DFT results

TmMnGe in Pnma by DFT (PBE) -> E_form -0.5 eV per atom
CuPt-ordered Ga2AsSb in R3m, #160, +3% uniaxial strain along [0001] by DFT (r2SCAN) -> average volume per atom 26 Å3/atom
Mo2S3Te in Imm2, +2.25% biaxial strain in the (010) plane, other dimensions held by PBE+D3(BJ) -> strain energy 13.16 meV atom⁻¹, half-trace of the in-plane stress tensor (compression negative) 4.911 GPa
CsRbSnF6 in P-3m1, #164, P-3m1 order with 0% unlike pairs by DFT (LDA) -> average volume per atom 17 Å3/atom
HfZr3O8 in Pmmm, #47 by DFT (PBE) (remark: doubtful) -> conduction-band effective mass 0.81 m₀
Bi2Se in I41/amd, #141, +1% uniaxial strain along [001] by DFT (PBEsol) -> average volume per atom 31 Å3/atom
SrMn2As2 in P-3m1, #164 by hybrid DFT (HSE06) -> largest local spin magnetic moment μ_spin 4.192 μ_B; vs observed: ordered moment = 3.6 μB (for Mn, give or take 0.2, at 5 K, by neutron diffraction, on a single crystal)
PbGeSSe in Pmc21, #26 by MACE-MPA-0 (machine-learned potential) -> E_form -0.4 eV per atom
Cd2AsBr in R3m by MACE-MPA-0 (machine-learned potential) -> softest optical mode frequency at q = 0 (negative if unstable) 24.97 cm-1
RuAl in P213, #198 by MS2 -> average volume per atom 14 Å3/atom; vs observed: RuAl (Pm-3m): volume = 13.39 Å³/atom (diffraction)
rutile GeO2 in P42/mnm, #136, at 7.5 GPa by DFT (PBEsol) -> ΔV/V -3.017 %
Sr4ZrHf3O12 in Pmmm, #47, at 2 GPa by DFT (r2SCAN) (remark: doubtful) -> directional harmonic mean hole mass ⟨1/m_h*⟩⁻¹ 1.244 m₀
MgAl3 in Cmmm, #65, +1.5% biaxial strain in the (001) plane by PBE+D4 (remark: doubtful) -> strain energy 3.131 meV atom⁻¹
cubic PbHfO3 in Pm-3m, #221 by MS2 -> E_form -2.5 eV per atom
HfS2 in P-3m1, on the lattice of HfSe2 by LDA (VWN) -> conduction-band effective mass 0.71 m₀
Nd2Ru3Fe3Si4 in P2/m, #10 by PET-OMat-S (machine-learned potential) -> bulk modulus 143 GPa
K9Fe2Sn2 in Cmcm, #63 by DFT (PBE) -> E_form 0.3 eV per atom
Ca4Sc2Mn2O11 in P4/mmm, #123 by HSEsol (remark: not the ground state) -> net spin moment 0.3 μ_B/atom
LaNiO3 in R-3c, #167 by DFT (r2SCAN) -> DOS within ~0.2 eV of E_F 0.301 states/eV per atom
CuGaW2O8 in P2, #3, -3% biaxial strain in the (001) plane by DFT (PBEsol) -> calculated band gap 0.6 eV
MgZnO2 in P3m1, #156 by vdW-DF-cx -> E_form -2.3 eV per atom
CsCl-type TiRu by PET-OMat-S (machine-learned potential) (remark: without LO-TO splitting) -> ω_max(Γ) 214 cm-1
Zr2CSn MAX phase, +1.5% biaxial strain in the (0001) plane by DFT (r2SCAN) -> average volume per atom 18 Å3/atom
InGa2AlO6 in R3 by mBJ -> calculated band gap 4.4 eV